DFT results

Formula; Space group; System; Theory; Remark; Result; observed
Ca1 Nb1 O6 Sr1 Ti1; F-43m; -; MACE-MPA-0 (machine-learned potential); -; formation energy -3.1 eV per atom; -
Mo1 Se8 Sn2 W1; Imm2; +2.4% uniaxial strain along [001]; SCAN; -; density of states within about 0.4 eV of the Fermi level 0.192 states/eV per atom; -
Ag1 Bi1 La1 Sb1; P4/nmm; -; MACE-MPA-0 (machine-learned potential); -; "shear modulus (Hill average) 29.35 GPa; Young's modulus (Hill average) 75.77 GPa; elastic constant C11 105.3 GPa; elastic constant C12 49.41 GPa; elastic constant C13 44.02 GPa; elastic constant C33 71.09 GPa"; -
Br2 Ge1 P2 Zn2; C2; -; PET-OMat-S+D3(BJ) (machine-learned potential); without LO-TO splitting; highest zone-center phonon frequency 403 cm⁻¹; -
ZnSnO3 (zinc metastannate); R3m; +2.4% biaxial strain in the (0001) plane; rev-vdW-DF2; -; "energy relative to the unstrained cell 7.499 meV/atom; mean in-plane stress, positive in tension 4.317 GPa"; -
Hf1 O8 Ti2 Zr1; P422; -4.5% uniaxial strain along [110]; SCAN; doubtful; hole mass (harmonic mean over directions) 3.608 m_e; -
Pt2 S2 Se1 Te1; P3m1; -; r2SCAN meta-GGA; doubtful: it includes the strain energy of another functional's geometry; formation energy 0.1 eV per atom; -
Cd4 Se3 Te1; P3m1; +3% uniaxial strain along [0001]; HSE06 hybrid DFT; -; computed band gap 0.8 eV; -
Au2 Ga2 Se3 Te1; P3m1; -; PBE+D3(BJ); -; computed band gap 0.0 eV; -
monoclinic hafnium oxide; P21/c; -; optB86b-vdW; -; hole mass (harmonic mean over directions) 2.323 m_e; -
Mn5 Pd1; P-3m1; -; r2SCAN meta-GGA; doubtful: it includes the strain energy of another functional's geometry; formation energy 0.5 eV per atom; -
Mo3 S7 Se1 W1; P3m1; +2% biaxial strain in the (0001) plane, other dimensions held; GFN1-xTB (tight binding); doubtful: it relaxed to a cell whose proportions differ from the given one's by over 8%; "energy relative to the unstrained cell 8.421 meV/atom; mean in-plane stress, positive in tension 3.642 GPa"; -
Ge5SiN8; F-43m; -3% biaxial strain in the (001) plane; DFT (PBE); -; "density 6.231 g/cm³; mean distance to the nearest neighbour 1.869 Å; shortest distance from Ge to its first shell of neighbours 1.871 Å; longest distance from Ge to its first shell of neighbours 2.069 Å; strain normal to the (001) plane 2.474 %"; -
tetragonal La2CoO4; I4/mmm; spins ferromagnetic; DFT (PBE); -; net magnetic moment 0.2 μB per atom; -
Hf1 Pt1 S4; -; freestanding sheet; DFT (PBEsol); -; ionization potential 6.0 eV; -
rutile-type ZrO2; P42/mnm; -0.5% biaxial strain in the (001) plane; DFT (PBEsol); -; static dielectric constant 35; unstrained ZrO2 (phase not stated): static permittivity 25 (approximate value)
Mg6 S4 Sn1 Te3; Immm; +1% biaxial strain in the (001) plane, other dimensions held; PBE+D3(BJ); -; computed band gap 0.0 eV; -
Bi2 Se2 Te1; -; freestanding sheet, +1.6% biaxial strain in its plane; DFT-LDA; -; electron affinity 5.2 eV; -
Hf1 Nb1 O8 Ti2; C2/m; -; DFT (PBEsol); -; largest spin moment on one atom 0.216 μB; -
Mn1 Pt1 Si1; F-43m; -; SevenNet-l3i5 (machine-learned potential); without LO-TO splitting; highest zone-center phonon frequency 189 cm⁻¹; -
Hf2SSe3; P3m1; -0.5% biaxial strain in the (0001) plane; B3LYP; -; computed band gap 1.3 eV; unstrained Hf2SSe3 (alloy, P-3m1): band gap 1.35 eV (300 K, optical absorption edge)
Au1 B1 Si1; P63/mmc; on the lattice of AgBSi; RPBE; -; density of states within about 0.2 eV of the Fermi level 0.178 states/eV per atom; -
Fe1 Ni1 O2; P4/mmm; -; MACE-MPA-0 (machine-learned potential); -; volume 10 Å³ per atom; -
Hf3 N5 V2; R-3m; +2% uniaxial strain along [0001]; MACE-MPA-0 (machine-learned potential); -; volume 11 Å³ per atom; -
Bi2Te3 (bismuth telluride); -; freestanding sheet, +1% biaxial strain in its plane; PBE+D3; -; electron affinity 4.6 eV; -
Ge1 N8 Si5; I-4; -; DFT (PBEsol); doubtful; hole mass (harmonic mean over directions) 1.374 m_e; -
AuAlTe2; P3m1; -; optB88-vdW; -; "density of states within about 0.2 eV of the Fermi level 0.239 states/eV per atom; mean Fermi velocity 2.658 10⁵ m/s"; -
Al1 Cu6 Pt1; R-3m; -; DFT-LDA; -; density of states within about 0.2 eV of the Fermi level 0.343 states/eV per atom; -
Co2 Fe1 Pt1; Pmm2; -; EAM (force field); -; volume 12 Å³ per atom; -
Ag5 Al1 Sc2; R-3m; -3% uniaxial strain along [11-20], other dimensions held; RPBE; -; computed band gap 0.0 eV; -
Al2 Sb5 Sc2 Y1; R3m; -; DFT (PBE); -; density of states within about 0.2 eV of the Fermi level 0.411 states/eV per atom; -
TaSiC2; Pm; -2.25% uniaxial strain along [001], other dimensions held; DFT (PBE); -; "density of states within about 0.4 eV of the Fermi level 0.342 states/eV per atom; energy relative to the unstrained cell 6.421 meV/atom; uniaxial stress, positive in tension -7.426 GPa"; -